Calculated properties

Q: What does WC give for ordered TiSi0.5Sn0.5 [Pmmm, #47] (remark: doubtful)?
A: The mean Fermi velocity is 3.473 10⁵ m/s.

Task: estimate the DFT (PBEsol) result for Sc4N3F3 [C2, #5] (uniaxial [100] strain of -1%) (remark: doubtful).
Answer: mean electron mass 1.94 electron masses

Q: What does PBE0 give for ZrO2 [I41/amd, #141] (lattice fixed to that of TiO2)?
A: The theoretical smallest direct gap is 6.584 eV.
In the lab, unstrained ZrO2 (monoclinic, P21/c) shows a smallest direct gap of 5.3 eV (electron energy loss spectroscopy).

Task: estimate the PW91 result for Co3Ni2Cu [P-3m1, #164].
Answer: net moment 1.01 μB per atom

Q: What does r2SCAN meta-GGA give for ZrTi7N4 [Amm2] (-3% uniaxial strain along [001])?
A: The theoretical band gap is 0.00 eV.

Q: What does SevenNet-l3i5 (machine-learned potential) give for AuNiSn2 [P3m1]?
A: The lowest optical phonon at the zone centre (negative if imaginary) is 29.65 cm⁻¹.

Task: estimate the PBE0@PBE result for beta-P4S5 (+1.8% [100]/[010] shear strain).
Answer: theoretical smallest direct gap 3.886 eV

Q: What does GLLB-SC give for ordered Mg0.6Zn0.4O [C2/m, #12] ((001) plane strained biaxially by +1.6%) (remark: doubtful)?
A: The hole mass (harmonic mean over directions) is 1.102 m_e.

Task: estimate the DFT (PBEsol) result for K4HgAs2 [R-3m, #166].
Answer: volume 37.3 Å³ per atom
Experimentally, it has a volume of 37.93 Å³/atom (diffraction).

Q: What does PET-OMAD-S (machine-learned potential) give for 211 MAX phase Nb2AlC?
A: The volume is 14.3 Å³ per atom.

Q: What does MACE-MPA-0 (machine-learned potential) give for Hf3NbC4 [Pm-3m, #221]?
A: The bulk modulus is 296 GPa.

Q: What does HSEsol give for ordered In1.5Ga0.5O3 [R3, #146] ((11-20) plane strained biaxially by +2.4%)?
A: The theoretical smallest direct gap is 2.683 eV.

Task: estimate the DFT-LDA result for an ultrathin sheet of Bi2Se3 (+3% in-plane biaxial strain).
Answer: lowest optical phonon at the zone centre (negative if imaginary) 41.16 cm⁻¹

Q: What does DFT (PBEsol) give for ordered Sc0.5In0.5N [P3m1, #156] (remark: doubtful: it includes the strain energy of another functional's geometry)?
A: The energy relative to the P-3m1 order is 9.007 meV/atom.

Task: estimate the r2SCAN+rVV10 result for β-NbNO ((001) plane strained biaxially by +3%) (remark: doubtful).
Answer: hole mass (harmonic mean over directions) 1.177 m_e

Q: What does PET-OMAD-S (machine-learned potential) give for WTiRh3Al7 [P312, #149]?
A: The volume is 14.6 Å³ per atom.

Q: What does PET-OMAD-S (machine-learned potential) give for Al2NP [P3m1, #156] ((11-20) plane strained biaxially by +1%)?
A: The lowest optical phonon at the zone centre (negative if imaginary) is 149.9 cm⁻¹.

Task: estimate the PW91 result for BaAl2ZrO6 [P4/mmm, #123] (remark: doubtful: it includes the strain energy of another functional's geometry).
Answer: energy of formation -3.00 eV per atom

Task: estimate the DFT (PBEsol) result for CuGaO2 [P3m1, #156] (lattice fixed to that of CuAlO2) (remark: doubtful).
Answer: density of states within about 0.2 eV of the Fermi level 0.314 states/eV per atom

Task: estimate the MACE-MPA-0 (machine-learned potential) result for ordered Sr0.5Ca0.5TiO3 [P4/mmm, #123].
Answer: volume 12.0 Å³ per atom

Task: estimate the CHGNet 0.3.0 (machine-learned potential) result for ordered Cs0.25K0.75Cl [Pm-3m, #221] ((001) plane strained biaxially by +0.8%).
Answer: energy relative to the unstrained cell 0.539 meV/atom and mean in-plane stress, positive in tension 0.290 GPa

Q: What does PBE+D3 give for zinc-blende BP (remark: without LO-TO splitting)?
A: The top optical phonon is 812 cm⁻¹.
When it is measured, the highest zone-centre phonon is 794 cm⁻¹ (zinc blende, 300 K, Raman scattering).

Task: estimate the DFT (PBEsol) result for KLaRu2O6 [P4/mmm, #123] ((100) plane strained biaxially by -1%) (remark: doubtful).
Answer: largest spin moment on one atom 0.000 μB

Task: estimate the DFT-LDA result for CrTiCN [Cm, #8] ((001) plane strained biaxially by +0.75%).
Answer: density of states within about 0.4 eV of the Fermi level 0.503 states/eV per atom and largest spin moment on one atom 1.317 μB

Q: What does DFT (PBE) give for ordered Ge0.5Si0.5O2 [P-421m, #113]?
A: The energy of formation is -2.06 eV per atom.

Task: estimate the DFT (PBE) result for LiAg3 [I4/mmm, #139] ((001) plane strained biaxially by +1%).
Answer: density of states within about 0.2 eV of the Fermi level 0.290 states/eV per atom, mean Fermi velocity 10.84 10⁵ m/s, energy relative to the unstrained cell 0.684 meV/atom and mean in-plane stress, positive in tension 0.471 GPa

Task: estimate the r2SCAN meta-GGA result for TiNb2TaC4 [P2/m, #10] (uniaxial [100] strain of +4.5%).
Answer: volume 11.3 Å³ per atom

Task: estimate the SevenNet-0 (machine-learned potential) result for wurtzite GaN [P63mc] (at 2.5 GPa).
Answer: volume 11.6 Å³ per atom
In experiments on GaN (P63mc) at ambient pressure, the volume is 11.52 Å³/atom (diffraction).

Q: What does PET-MAD-S 1.6 (machine-learned potential) give for mu-Nb7Co6 ((0001) plane strained biaxially by -1%)?
A: The energy relative to the unstrained cell is 2.995 meV/atom and the mean in-plane stress, positive in tension is -3.418 GPa.

Task: estimate the r2SCAN+D3(BJ) result for WMo3S6Se2 [Cm] (at 6 GPa).
Answer: longest distance from Mo to its first shell of neighbours 2.500 Å and change in volume -8.357 %

Task: estimate the DFT (PBEsol) result for ordered AlP0.5As0.25Sb0.25 [Pmm2, #25] (uniaxial [010] strain of -1%).
Answer: theoretical smallest direct gap 0.639 eV

Task: estimate the DFT (PBE) result for an ultrathin sheet of AsTaSe4.
Answer: mean in-plane Young's modulus of the sheet 45.87 N/m